First-principles data

With SOGGA, we obtain for the (110) face of Y2ZrSb3 in I4/mmm (film thickness 12.0 Å) (remark: doubtful: it includes the strain energy of another functional's geometry) an E_surf of 0.6 J m-2.
With r²SCAN, we obtain for BeCu2I4 in I-42m an electron effective mass of 0.26 m_0.
With r²SCAN, we obtain for the (11-20) face of Ti4CuGaN2 in P-6m2 (film thickness 7.4 Å) an E_surf of 2.1 J m-2.
With HSE06, we obtain for the (100) face of Y3Co in Pnma (film thickness 6.9 Å) (remark: doubtful: it includes the strain energy of another functional's geometry) an E_surf of 1.1 J m-2.
Calculations on the (111) face of beta-Co (film thickness 18.0 Å) with LDA (remark: doubtful: it includes the strain energy of another functional's geometry) yield an E_surf of 2.7 J m-2. In experiments on Co (Fm-3m), the mean surface energy is 2.282 J/m² (high temperature, near melting point).
Calculations on neutral antisite Zr on the Sb sublattice in Zr6GeSb2 in P31m (calculated in a cell of 27 atoms) with OFR2 yield an average DOS within approximately ±0.4 eV of the Fermi level of 0.723 states/eV per atom.
Calculations on Sr3FeN3 in P63/m with r2SCAN+rVV10 yield an average DOS within approximately ±0.4 eV of the Fermi level of 0.211 states/eV per atom and a largest on-site spin moment of 1.781 μB.
Calculations on the (100) face of RbMgAgTe2 in I-4m2 (film thickness 6.7 Å) with LDA (remark: doubtful: it includes the strain energy of another functional's geometry) yield an E_surf of 0.5 J m-2.
With r²SCAN, we obtain for a neutral missing Au atom in Pd2Au2AgCu2 in C2/m (calculated in a cell of 28 atoms) an average DOS within approximately ±0.4 eV of the Fermi level of 0.294 states/eV per atom.
Calculations on Ba2IrZn6 in P-3m1 with HSE06 yield a volume per atom of 23 Å3/atom.
Calculations on the (110) face of NbW4 in C2/m (film thickness 12.7 Å) with PET-OMat-S (machine-learned potential) yield an E_surf of 3.3 J m-2.
With PET-OMat-S (machine-learned potential), we obtain for neutral antisite Hf on the Ti sublattice in Hf2Ti2Al3 in Cmmm (28-atom cell, μi = μi(pure element)) an E_f of 0.1 eV.
Calculations on a Fe substitutional on W in V2W in Fd-3m (12.5% Fe substitution) with HSE06 yield an average DOS within approximately ±0.4 eV of the Fermi level of 0.359 states/eV per atom, a degree of spin polarisation around EF of 17.84 %, a M_tot per cell of 5.402 μB and a largest on-site spin moment of 3.636 μB.
With vdW-DF-cx, we obtain for Na2MnSnO4 in P2/m an average DOS within approximately ±0.4 eV of the Fermi level of 0.150 states/eV per atom, a degree of spin polarisation around EF of 82.30 % and a largest on-site spin moment of 4.455 μB.
With PBEsol, we obtain for a Co substitutional on Ta in baddeleyite-type TaNO (sublattice concentration 1/8) an energy of substitution of 7.7 eV.
Calculations on CaMn2Bi2 in P21/m with r²SCAN (remark: not the ground state) yield an average DOS within approximately ±0.2 eV of the Fermi level of 0.533 states/eV per atom, a degree of spin polarisation around EF of -15.90 % and a largest on-site spin moment of 3.880 μB. In the lab, CaMn2Bi2 (trigonal CaAl2Si2-type, P-3m1) shows an ordered moment of 3.85 μB (for Mn, neutron diffraction).
With r²SCAN, we obtain for FePtNi in C2 a volume per atom of 13 Å3/atom.
With PET-OMat-S (machine-learned potential), we obtain for PtCo2Rh3Al6 in Cmmm a transverse wave speed cT in a polycrystalline solid of 2.612 km/s and an elastic Debye temperature θD of 371.1 K.
With LDA, we obtain for a neutral S vacancy (next to 2 Ti and 1 W) in Ti2WMoS8 in Pmm2 (24-atom cell, from the pure elements) (remark: doubtful: it includes the strain energy of another functional's geometry) an E_f of 2.1 eV.
With r²SCAN, we obtain for Ba substituting for Sr in SrPdSn3 in I4mm (1 in 5) an energy of substitution of -0.4 eV.
With mBEEF, we obtain for a neutral He interstitial in Lu2Si2O7 in P21/c (44-atom cell, from the pure elements) (remark: doubtful: it includes the strain energy of another functional's geometry) an E_f of 0.8 eV.
With PBEsol, we obtain for a slab model of the (10-10) surface of Ca2Au6Sb (roughly 11 angstroms thick, using the ordered phase's crystallographic axes, outermost gold atoms replaced by platinum) a WF of 4.0 eV.
With PBEsol, we obtain for the (001) face of LuSn2 in Cmcm (film thickness 4.3 Å) a WF of 3.8 eV.
Calculations on As substituting for P in Ni5InP in P4/mmm (1 in 4) with HSE06 yield an average DOS within approximately ±0.4 eV of the Fermi level of 0.172 states/eV per atom.
With r²SCAN, we obtain for La2ZnSi in P21/m a cell parameter a of 6.130 Å, a cell length b of 4.173 Å, a cell length c of 8.855 Å, a crystal density of 5.752 g/cm3, a mean NN distance of 2.861 Å and a β (conventional cell) of 108.8 deg.
Calculations on the (110) face of TiIr2In in P4/mmm (film thickness 6.3 Å) with HSE06 yield an average DOS within approximately ±0.2 eV of the Fermi level of 0.671 states/eV per atom.
Calculations on Pb substituting for Ga in InGaZnO4 in Cmcm (1 in 4) with r²SCAN yield a cell parameter a of 5.826 Å, a cell length b of 9.148 Å, a cell length c of 6.497 Å, an average nearest-neighbor distance at the 4-coordinate dopant site of 2.160 Å and a ΔV/V (per-atom volumes) of 3.872 %.
With PBEsol, we obtain for a Cu substitutional on B in hexagonal Mg3BN3 (sublattice concentration 1/6) a M_tot per cell of 2 μB and a largest on-site spin moment of 0.382 μB.
With r2SCAN+rVV10, we obtain for the (110) face of Hf5MoFe4 in P4/mmm (film thickness 6.6 Å) a WF of 4.6 eV.
With r2SCAN+SOC, we obtain for CuCdGaS3 in Cm an electron effective mass of 0.14 m_0.
With HSE06, we obtain for a Cd substitutional on In (11-fold site) in Sc3Ni2In4 in P-6 (sublattice concentration 1/12) an average DOS within approximately ±0.4 eV of the Fermi level of 0.286 states/eV per atom.
Calculations on the (100) face of LaIrRhAs2 in P4/nmm (film thickness 4.3 Å) with PBEsol yield an average DOS within approximately ±0.2 eV of the Fermi level of 0.421 states/eV per atom.